Calculated properties

At the PBE level, Nb2CN (space group Imm2) shows an a-axis lattice constant of 3.006 Å, a lattice constant b of 5.734 Å, a length of lattice vector c of 5.211 Å, a crystallographic density D$_{x}$ of 7.832 g/cm^3, a mean distance to the closest neighbouring atom of 2.233 Å and a min. internuclear distance of 2.230 Å. According to PBE, a (11-20) slab of PbSiGe$_{2}$ (space group R3m, #160) (12.7 Å thick) has a density of electronic states g(E) within roughly 0.2 eV on either side of the Fermi level of 0.307 states/eV per atom. In experiments on Bi2S3 (Pnma), the formation enthalpy is -143.2 kJ/mol, or -0.2968 eV/atom. At the PET-OMat-S (machine-learned potential) level, bismuthinite (Bi2S3) (space group Pnma) shows a ΔH$_{f}$ of -0.3 eV atom⁻¹. At the MACE-MPA-0+D3(BJ) (machine-learned potential) level, Bi4SSeTe4 (space group C2/m, No. 12) shows a softest optical mode frequency at q = 0 (negative if unstable) of 40.31 cm⁻¹. At the LDA level, a (11-20) slab of HfTaN$_{2}$ (space group P-6m2, #187) (9.0 Å thick) shows a density of electronic states g(E) within roughly 0.2 eV on either side of the Fermi level of 0.482 states/eV per atom. According to WC, a (11-20) slab of CdGeN$_{2}$ (space group P3m1, #156) (4.9 Å thick) has an electron affinity of 5.0 eV. At the MACE-MPA-0 (machine-learned potential) level, Na6CuAgO4 (space group R-3) shows a cell volume per atom of 16 A^3/atom. Experimentally, AgZn (Pm-3m) has a volume of 15.72 Å³/atom (diffraction). At the PBEsol level, AgZn (space group R-3m, #166) shows a cell volume per atom of 15 A^3/atom. At the PBE level, a C substitutional on N (C$_{\mathrm{N}}$) in La$_{2}$NP (space group R-3m, #166) (+1% (0001) biaxial strain ({111} of the parent cubic lattice), 1 out of 7 replaced) (remark: doubtful) shows a density of electronic states g(E) within roughly 0.4 eV on either side of the Fermi level of 0.274 states/eV per atom. At the PBE level, the (11-20) surface of TaNbCN (space group R3m) (4.7 Å film) shows a work function φ of 4.1 eV. At the WC level, a (11-20) slab of ordered Hf$_{0.5}$Zr$_{0.5}$N (space group P-6m2, #187) (6.3 Å thick) (remark: doubtful: it includes the strain energy of another functional's geometry) shows a γ$_{surf}$ of 2.9 J/m². Experimentally, In (I4/mmm) has a work function of 4.12 eV. According to r2SCAN, the (001) surface of In (space group I4/mmm) (6.7 Å film) (remark: doubtful) has a work function φ of 4.3 eV. Measurements on ZnS (P63mc) find a band gap of 3.91 eV (2H, 2 K, gap at Gamma). At the PBEsol level, 2H-ZnS shows a computed bandgap of 1.9 eV. At the PBE+D3(BJ) level, 3R-MoS$_{2}$ shows a computed minimum direct band gap of 1.786 eV. At the vdW-DF-cx level, a neutral Sc antisite on the In site (Sc$_{\mathrm{In}}$) in ScCu$_{2}$InO$_{4}$ (space group P-3m1, #164) (-1% biaxial (0001) strain, 32-atom supercell, elemental reference states) (remark: doubtful: it includes the strain energy of another functional's geometry) shows a formation enthalpy of -5.2 eV. At the r2SCAN level, CsRbZrF$_{6}$ (space group P3m1, #156) shows a Γ-point frequency of the computational cell's topmost phonon branch of 573.6 cm⁻¹ and a ΔH$_{mix}$ relative to Cs$_{2}$ZrF$_{6}$ (P-3m1) and Rb$_{2}$ZrF$_{6}$ (P-3m1) of 6.186 meV atom⁻¹.